At the r2SCAN+D3(BJ) level, W2SSeTe2 in P3m1 (-3% biaxial strain in the (0001) plane) (remark: without LO-TO splitting) shows a maximum zone-center phonon frequency (no LO-TO splitting) of 410 cm^-1.
According to MACE-MPA-0 (machine-learned potential), Co2Pd in P-3m1 (-3% biaxial strain in the (0001) plane, other dimensions held) (remark: without LO-TO splitting) has a maximum zone-center phonon frequency (no LO-TO splitting) of 278 cm^-1.
At the PET-OMat-S (machine-learned potential) level, Ge3Si in R3m (+2.4% shear strain between [0001] and [11-20]) (remark: without LO-TO splitting) shows a maximum zone-center phonon frequency (no LO-TO splitting) of 383 cm^-1.
According to PET-OMat-S (machine-learned potential), Ni2Ag3Cu2Ga in Pmmm (remark: without LO-TO splitting) has a maximum zone-center phonon frequency (no LO-TO splitting) of 219 cm^-1.
According to PET-OMAD-S (machine-learned potential), Hg2AsBr in P3m1 (remark: without LO-TO splitting) has a maximum zone-center phonon frequency (no LO-TO splitting) of 129 cm^-1.
At the PBEsol level, Sc3InAl2N6 in P3m1 (at 6 GPa) (remark: without LO-TO splitting) shows a maximum zone-center phonon frequency (no LO-TO splitting) of 721 cm^-1.
In the lab, GaSb (F-43m) shows a highest zone-centre phonon of 226 cm⁻¹ (by Raman scattering, on a bulk sample). At the PBEsol level, GaSb (remark: without LO-TO splitting) shows a maximum zone-center phonon frequency (no LO-TO splitting) of 222 cm^-1.
According to PET-MAD-S 1.6 (machine-learned potential), marcasite-type OsP2 (remark: without LO-TO splitting) has a maximum zone-center phonon frequency (no LO-TO splitting) of 544 cm^-1.
According to PBEsol, ZnInGe in F-43m (remark: without LO-TO splitting) has a maximum zone-center phonon frequency (no LO-TO splitting) of 140 cm^-1.
Experiment gives PbTe (Fm-3m) a highest zone-centre phonon of 18 cm⁻¹ (rock salt, 5 K, optical spectroscopy). According to rev-vdW-DF2, rock-salt PbTe (remark: without LO-TO splitting) has a maximum zone-center phonon frequency (no LO-TO splitting) of 39 cm^-1.
At the PET-OMat-S (machine-learned potential) level, Mn3ZnSSe3 in Pm (remark: without LO-TO splitting) shows a maximum zone-center phonon frequency (no LO-TO splitting) of 270 cm^-1.
According to PET-OMat-S (machine-learned potential), O3-type NaCrS2 (remark: without LO-TO splitting) has a maximum zone-center phonon frequency (no LO-TO splitting) of 310 cm^-1.
According to PBE, scheelite-type HfGeO4 (+1.5% uniaxial strain along [110]) (remark: without LO-TO splitting) has a maximum zone-center phonon frequency (no LO-TO splitting) of 743 cm^-1.
At the PET-OMat-S (machine-learned potential) level, InGaGe in P63/mmc (remark: doubtful: it relaxed to a cell whose proportions differ from the given one's by over 8%; without LO-TO splitting) shows a maximum zone-center phonon frequency (no LO-TO splitting) of 244 cm^-1.
At the PBEsol level, zircon-type ScPO4 (+0.75% uniaxial strain along [110]) (remark: without LO-TO splitting) shows a maximum zone-center phonon frequency (no LO-TO splitting) of 1053 cm^-1.
At the PBE level, IrCoGe2 in P21 (remark: without LO-TO splitting) shows a maximum zone-center phonon frequency (no LO-TO splitting) of 285 cm^-1.